| crystal | space group | functional | remark | result | measured |
|---|---|---|---|---|---|
| Ta(100) [Im-3m] contact on Bi2TeO6(010) [Cmce] | - | r2SCAN+rVV10 with HSE06 band edges | this method failed a lab check: a barrier's change between two metals on one substrate | electron injection barrier 0.698 eV; hole injection barrier 2.27 eV | - |
| Rh2Si/GaAs(110) | - | r2SCAN with HSE06 band edges | this method failed a lab check: a barrier's change between two contacts on one III–V crystal; this method failed a lab check: a barrier's change between two nitrides or other such compounds on Si or Ge | electron injection barrier 0.381 eV; hole injection barrier 0.845 eV | - |
| Pd(111) coating on TiO2(101) (anatase structure) | - | r2SCAN+rVV10 with HSE06 band edges | - | electron injection barrier 0.454 eV | Pd on TiO2: Schottky barrier for electrons = 0.67 eV (initial value in air, before hydrogen exposure) |
| P42/mnm IrO2(110) on Fm-3m BaS(100) | - | r2SCAN+rVV10 | - | shortest distance across the interface 2.45 Å; interface dipole 2.42 eV | - |
| cubic perovskite BaBiO3 | - | r²SCAN | - | volumetric mass density 7.83 g/cm^3; decomposition energy ΔEd (compound minus competing phases) 28 meV atom⁻¹; cohesive energy 4.51 eV per atom; Fermi-level density of states 0.16 per eV per atom | BaBiO3 (orthorhombic): density = 7.88 g/cm³ |
| ScAl3(111) [Pm-3m] contact on Ag2BaGeS4(001) [I-42m] | - | r2SCAN+rVV10 with HSE06 band edges | this method failed a lab check: a barrier's change between two metals on one substrate | electron injection barrier 0.987 eV; hole injection barrier 0.639 eV | - |
| Fm-3m Ag(111) on Pm-3m YAg(111) | - | r2SCAN+rVV10 | - | work of separation per unit area 2.07 J/m²; shortest distance across the interface 2.76 Å; ΔΦ (Ag relative to YAg) 1.05 eV | - |
| AgCuS(001) [Cmcm]/GaAs(111)B [F-43m], fit 3 | - | r2SCAN+rVV10 with HSE06 band edges | - | valence-band edge of AgCuS above that of GaAs 0.215 eV; conduction-band edge of AgCuS above that of GaAs 0.0383 eV | - |
| CaNiN | No. 131 | r²SCAN | - | cell volume per atom 15 A^3/atom | volume = 14.98 Å³/atom (diffraction) |
| SnS/TiNBr heterobilayer | - | r2SCAN+rVV10 with HSE06 band edges | unreliable, as it has next to no gap; this method failed a lab check: barrier for holes | valence-band edge of TiNBr above that of SnS -1.07 eV | - |
| I4/mmm Sr2ZnN2(001) on F-43m InAs(100) | - | r2SCAN+rVV10 | - | shortest distance across the interface 1.82 Å; interface dipole -3.38 eV | - |
| Zn2SiO4 | No. 61 | r²SCAN | - | volumetric mass density 4.59 g/cm^3; decomposition energy ΔEd (compound minus competing phases) 45 meV atom⁻¹; cohesive energy 4.93 eV per atom | Zn2SiO4 (willemite, R-3): density = 4 g/cm³ |